Computed values

At the GGA-PBEsol level, a Sb_Se center in PbB2Se4 [I422, tetragonal] (1/16 substitution) shows a calculated largest Eg near the Fermi energy of 1.210 eV and a calculated energy gap between occupied and unoccupied states of 0.000 eV.
According to r²SCAN, Hf2PSe [R3m, rhombohedral] has a mean density of states in a window of roughly ±0.4 eV centred on EF of 0.544 states/eV per atom.
According to GGA-PBEsol, the (100) surface of SrRh2Ga2 [I4/mmm, tetragonal] (6.5 Å thick layer) has a mean density of states in a window of roughly ±0.2 eV centred on EF of 0.379 states/eV per atom.
According to GGA-PBEsol, TiNbZn6 [P4/mmm] has a mean density of states in a window of roughly ±0.4 eV centred on EF of 0.546 states/eV per atom.
At the OFR2 level, Co2B (dicobalt boride) [I4/mcm, tetragonal] shows a mean density of states in a window of roughly ±0.4 eV centred on EF of 0.896 states/eV per atom, a spin polarization near EF of -52.81 % and a max. atomic spin moment ms of 1.163 μ_B. Experiment gives Co2B (I4/mcm) an ordered moment of 0.8 μB (tetragonal CuAl2-type, for Co).
According to r²SCAN+D3(BJ), Cd substituting for Ga in AuGa2 [I4/mmm] (under -1% of biaxial strain in the (001) plane, 1 in 16) has a mean density of states in a window of roughly ±0.4 eV centred on EF of 0.297 states/eV per atom.
At the HSE level, a neutral Ga_Sn center in Ag2GaSnSe4 [I-4, tetragonal] (40-atom supercell, elemental reference states) (remark: doubtful: it includes the strain energy of another functional's geometry) shows an energy of formation of -1.4 eV.
According to r²SCAN, a B_N center (site 1 of 6) in HfTi7Al2N6 [P3m1, trigonal] (x_B = 5.56%) has an a-axis length of 3.018 Å, a length of lattice vector c of 23.62 Å, an average of the 6 shortest interatomic distances from the doping site of 2.139 Å and a relative change in volume per atom of 0.798 %.
According to HSE, a neutral Ti-on-Na antisite in Na2TiF6 [P-31m] (27-atom cell) (remark: doubtful: the run may have ended in a false, metastable or unconverged electronic or spin state) has a calculated largest Eg near the Fermi energy of 3.952 eV, a calculated energy gap between occupied and unoccupied states of 1.181 eV and a max. atomic spin moment ms of 0.751 μ_B.
According to GGA-PBEsol, the (100) surface of Ge3C [Imm2, orthorhombic] (9.3 Å thick layer) has an E_surf of 0.0 J/m^2.
At the r²SCAN+SOC level, the (101) surface of Pd5Cu4 [I4/mmm] (10.1 Å film) shows a vacuum work function of 4.8 eV.
At the AM05 level, AuCu3-type PuAl3 (remark: not the ground state) shows a mean density of states in a window of roughly ±0.4 eV centred on EF of 1.640 states/eV per atom, a spin polarization near EF of 69.90 % and a max. atomic spin moment ms of 4.959 μ_B.
According to GGA-PBEsol, a Re_Nb center in monoclinic indium niobate (1/4 substitution) has a substitution energy of 5.0 eV.
At the r²SCAN level, Ru substituting for Fe (site 3 of 5) in Fe5Co3Pt8 [Pm] (1 in 10) shows a mean density of states in a window of roughly ±0.4 eV centred on EF of 0.588 states/eV per atom, a spin polarization near EF of -34.34 %, a total magnetic moment per cell of 48.25 μ_B and a max. atomic spin moment ms of 3.388 μ_B.
At the vdW-DF3-opt1 level, a Br_S center in Na2Al2SSe3 [C2, monoclinic] (1/6 substitution) (remark: doubtful) shows a substitution energy of 1.8 eV.
At the HSE level, Hf3TaPt4Si4 [Pm, monoclinic] shows a mean atomic volume of 16 A^3/atom.
At the r²SCAN+D3(BJ) level, a Bi_S center (site 1 of 3) in wurtzite-stannite copper zinc germanium sulfide (1/16 substitution) shows a total magnetic moment per cell of 1 μ_B and a max. atomic spin moment ms of 0.207 μ_B.
According to EAM (force field), Fe3Co2PtNi6 [P3m1] has a G_VRH of 58.37 GPa, a Hill-averaged Young's modulus of 156.5 GPa, an elastic constant C11 of 276.2 GPa, an elastic constant C12 of 122.3 GPa, an elastic constant C13 of 93.83 GPa and an elastic constant C33 of 296.4 GPa.
According to r²SCAN, a Pd_Ga center in Ga2Se2Te [I4_1md, tetragonal] (1/12 substitution) has an a-axis length of 7.300 Å, a length of lattice vector c of 10.79 Å, an average of the 4 shortest interatomic distances from the doping site of 2.528 Å and a relative change in volume per atom of -1.452 %.
At the optPBE-vdW level, the (11-20) surface of Ti4N3 [R-3m, rhombohedral] (4.5 Å thick layer) shows a vacuum work function of 3.4 eV.
According to r²SCAN+SOC, a Ge_As center (site 2 of 2) in In7P2As2Sb3 [Cm, monoclinic] (1/6 substitution) (remark: doubtful: it includes the strain energy of another functional's geometry) has a substitution energy of 1.3 eV.
According to HSE, Zr2Ni2GaSb [I-42d, tetragonal] has a calculated Eg (direct) of 0.707 eV and a reciprocal of the direction-averaged inverse hole effective mass of 0.603 m_0.
According to HSE06+D3(BJ), Te substituting for Se (site 5 of 5) in HfPt2SSe5 [P3m1] (1 in 20) has a substitution energy of 0.9 eV.
At the r²SCAN level, a neutral N interstitial in Ba2AuIn3Al4 [P-4m2] (30-atom cell, from the pure elements) shows an energy of formation of -0.6 eV.
At the HSE level, Br substituting for S (site 1 of 3) in Pt4S4SeTe3 [Cm] (1 in 12) (remark: doubtful: it includes the strain energy of another functional's geometry) shows a substitution energy of 0.9 eV.
At the GGA-PBEsol level, the (110) surface of RhSbO4 [I4_1md, tetragonal] (11.6 Å thick layer) shows an E_surf of 1.4 J/m^2.
At the r²SCAN level, a neutral O_i center in BaAuSn [Imm2, orthorhombic] (24 atoms per supercell) shows a mean density of states in a window of roughly ±0.4 eV centred on EF of 0.281 states/eV per atom.
According to GGA-PBEsol, a Sb_Te center in MgCu2SnTe4 [P-42m, tetragonal] (1/16 substitution) has a substitution energy of 1.0 eV.
According to GGA-PBEsol, Hf2TiRh2NiAl3 [Amm2, orthorhombic] has a mean density of states in a window of roughly ±0.4 eV centred on EF of 0.528 states/eV per atom.
At the GGA-PBEsol level, La2Rh2Bi [P4/mbm, tetragonal] (remark: without LO-TO splitting) shows a highest phonon wavenumber at q = 0 (without LO–TO splitting) of 145 cm^-1.
According to GGA-PBEsol, Hf2W10Mo9C21 [P3, trigonal] (intermediate pair) has a mean density of states in a window of roughly ±0.4 eV centred on EF of 0.315 states/eV per atom.
At the HSE level, a (10-10)-cut slab of ScCoGe (approximately 11 Å thick, indexed in the ordered unit cell, with Hf on the outermost Sc sites) (remark: doubtful) shows a magnetization M of 0.4 Bohr magnetons per atom.